Simulation summary

Crystal  Symmetry  Case  Method  Remark  Result  experiment
InSb-I  -  -  PET-MAD, harmonic, on a structure that the potential relaxed and DFT didn't  -  zone-centre transverse optical phonon frequency 175 cm⁻¹  zone-centre TO phonon = 185 cm⁻¹ (cubic)
Na3AlF6  P21/c  -  AM05  -  average volume per atom 12 Å^3/atom  volume = 11.79 Å³/atom (295 K, diffraction)
ZrAu₂ intermetallic  I4/mmm, no. 139  -  DFT-HSE06  -  average volume per atom 19 Å^3/atom  -
cubic CrN  -  -  HSEsol  -  theoretical smallest valence-to-conduction band separation at the same k-point 1.77 eV  -
olivine-type Al₂BeO₄  -  -  HSE06+D3  -  theoretical E_g 8.7 eV  band gap = 9.0 eV (approximate value)
barium ruthenium oxide (Ba₄Ru₃O₁₀)  Cmce, no. 64  -  BEEF-vdW  -  stiffness matrix element C33 132 GPa; stiffness matrix element C44 46.9 GPa; stiffness matrix element C66 37.7 GPa  -
Si-I  -  -  optB86b-vdW  without LO-TO splitting  top zone-centre optical mode 506 cm⁻¹  highest zone-centre phonon = 520.2 cm⁻¹ (diamond, single crystal, 298 K, Raman scattering)
zircon-type NdO₄V  -  -  vdW-DF2  -  unit-cell edge length a 7.496 angstrom; length of lattice vector c 6.601 angstrom  a = 7.33, c = 6.43 Å (diffraction)
inverse spinel Fe₂NiO₄  Imma, no. 74  on the r2SCAN+U structure  DFT-HSE06  -  theoretical E_g 2.6 eV  -
B2 HoRh  -  -  r²SCAN+rVV10  4f moments left out  site-resolved spin magnetic moment of Rh 0.00 Bohr magnetons  -
ilmenite-type CoO₃Ti  -  -  revTPSS  -  site-resolved spin magnetic moment of Co 2.46 Bohr magnetons  ordered moment = 3.08 μB (for Co, at 1.5 K, by neutron diffraction, on a powder)
TiBr2  P-3m1  -  DFT-PBE  -  average volume per atom 29 Å^3/atom  -